DFT results

Ba3Sc4O9 (R-3m) was studied in AM05, where its calculated VBM–CBM gap equals 3.47 eV.
Within DFT-PBEsol, the (010) surface of Ag2PdO2 (Immm) (6.7 Å film) is found to have a calculated VBM–CBM gap of 0.00 eV.
Experimentally, BiSb3Te6 (alloy, R-3m) has a band gap of 0.17 eV (FTIR absorption edge). Within HISS, BiSb3Te6 (P21/m) is found to have a calculated VBM–CBM gap of 0.64 eV.
A (010) film of Au2Ag6Sb (about 13 Å thick (on the ordered crystal's own axes), with Hg for the outermost Ag) was studied in DFT-HSE06, where its calculated VBM–CBM gap equals 0.00 eV.